Computed values

When Cs (space group Im-3m, #229) is calculated with LDA, the mean atomic volume is 75.7 A^3/atom. In experiments on it, the volume is 111.66 Å³/atom (78 K, diffraction).